Simulation summary

## FeY in R3̄m
r2SCAN results
compression modulus: 33 GPa

## GaMg₂CuS₄ in I4̄2m
r2SCAN+rVV10 results
compression modulus: 72 GPa

## AlIn₂P₃ in I4̄m2
r2SCAN results
compression modulus: 75 GPa

## Y5Mg24 in I-43m
r2SCAN results
compression modulus: 42 GPa

## ordered Mg₀.₄Cd₀.₆Te₀.₂S₀.₈ in Cmc2₁
r2SCAN results
compression modulus: 54 GPa

## NiZnAl4 in I4/mcm
r2SCAN results
compression modulus: 106 GPa

## Ga₂Rh₅As in Pbam
r2SCAN results
compression modulus: 204 GPa

## Sc3Au4Zn2 in I4/mmm
r2SCAN results
compression modulus: 116 GPa

## ZnMg₂P₂ in P3m1
r2SCAN+rVV10 results
compression modulus: 73 GPa

## TmNiO₃ (thulium nickelate) in Pnma
r2SCAN results
compression modulus: 210 GPa

## ε-SnCu₃ in Pmmn
r2SCAN results
compression modulus: 125 GPa
experiment: bulk modulus 113.8 GPa (ultrasonic pulse-echo)

## elpasolite Cs2LiLaBr6 in Fm-3m
r2SCAN+rVV10 results
compression modulus: 21 GPa

## Mg₂BaCl₆ in P3̄1m
r2SCAN results
compression modulus: 33 GPa

## Nb₄Bi₅AgO₁₈ in Cm
r2SCAN+rVV10 results
compression modulus: 78 GPa

## Cu₂Ca₂Si in Immm
r2SCAN results
compression modulus: 62 GPa

## AlBa₂H₇ in C2/c
r2SCAN+rVV10 results
compression modulus: 36 GPa